Computed values

We ran HSE06@PBE on a sheet of InTe [R3m] (1 layer) and found that its calculated smallest direct gap is 2.281 eV. As measured, InTe (P63/mmc) has a band gap of 1.8 eV (film, 2 layers, scanning tunnelling spectroscopy). We ran MACE-MPA-0 (machine-learned potential) on NbAgO₃ [R3̄c] and found that its volume is 13.8 Å³ per atom. When NbAgO3 (Pbcm) is measured, the volume is 12.15 Å³/atom (292 K, diffraction). We ran PBE+D3(BJ) on Sb₄Se₃Te₃ [Pmn2₁] and found that its hole mass (harmonic mean over directions) is 0.748 m_e, its shear modulus (Hill average) is 11.70 GPa, its Young's modulus (Hill average) is 31.27 GPa and its Poisson's ratio (Hill average) is 0.336. We ran PBE on AlInCdO₄ [R3m] and found that its electron effective mass is 0.21 electron masses.